Simulation summary

As measured, Y2C (R-3m) has a = 3.625, c = 17.964 Å (diffraction). With HSE06+D3, we obtain for Y<sub>2</sub>C electride a lattice constant a of 3.565 Å and a lattice constant c of 17.991 Å. As measured, Mn3Sn (P63/mmc) has a = 5.676, c = 4.531 Å (Powder XRD of crushed crystals). With B3LYP, we obtain for Mn<sub>3</sub>Sn (P6<sub>3</sub>/mmc, #194) a lattice constant a of 6.009 Å and a lattice constant c of 4.788 Å. When TiH2 (Fm-3m) is measured, a = 4.458 Å (fcc, X-ray diffraction). Calculations on δ-TiH<sub>2</sub> with RPBE yield a lattice constant a of 4.454 Å. In experiments on YB4 (P4/mbm), a = 7.086, c = 4.012 Å (tetragonal). Calculations on YB<sub>4</sub> (P4/mbm, #127) with LAK yield a lattice constant a of 7.123 Å and a lattice constant c of 4.035 Å. With vdW-DF-cx, we obtain for Tl<sub>2</sub>SnS<sub>3</sub> (C2/m, #12) a lattice constant a of 22.798 Å, a lattice constant b of 3.849 Å, a lattice constant c of 7.322 Å and a cell angle β of 94.21 degrees. Experiment gives MgBr2 (P-3m1) a = 3.822, c = 6.269 Å (hexagonal). With revPBE+D3, we obtain for MgBr2 (P-3m1) a lattice constant a of 3.805 Å and a lattice constant c of 6.193 Å. Calculations on RbBa<sub>2</sub>P<sub>5</sub>O<sub>15</sub> (Pc, #7) with vdW-DF-cx yield a lattice constant a of 8.702 Å, a lattice constant b of 7.310 Å, a lattice constant c of 13.894 Å and a cell angle β of 128.55 degrees. Experiment gives AgCl (Fm-3m) a = 5.558 Å (rock salt). With MS2, we obtain for rocksalt AgCl a lattice constant a of 5.536 Å. Experiment gives Sc5Si3 (P63/mcm) a = 7.861, c = 5.812 Å (cell quoted from ICSD entry 23932). Calculations on Sc<sub>5</sub>Si<sub>3</sub> (P6<sub>3</sub>/mcm, #193) with rev-vdW-DF2 yield a lattice constant a of 7.857 Å and a lattice constant c of 5.787 Å. With vdW-DF3-opt2, we obtain for Na<sub>2</sub>CdGe<sub>2</sub>S<sub>6</sub> (Cc, #9) a lattice constant a of 7.241 Å, a lattice constant b of 12.658 Å, a lattice constant c of 11.585 Å and a cell angle β of 98.39 degrees. Experimentally, FeCr2S4 (Fd-3m) has a = 9.97 Å (spinel). Calculations on thiospinel FeCr<sub>2</sub>S<sub>4</sub> with PBE0 yield a lattice constant a of 10.040 Å. With PBE+D3, we obtain for CeMoO<sub>4</sub>Cl (Pc, #7) a lattice constant a of 9.630 Å, a lattice constant b of 5.865 Å, a lattice constant c of 7.628 Å and a cell angle β of 90.13 degrees.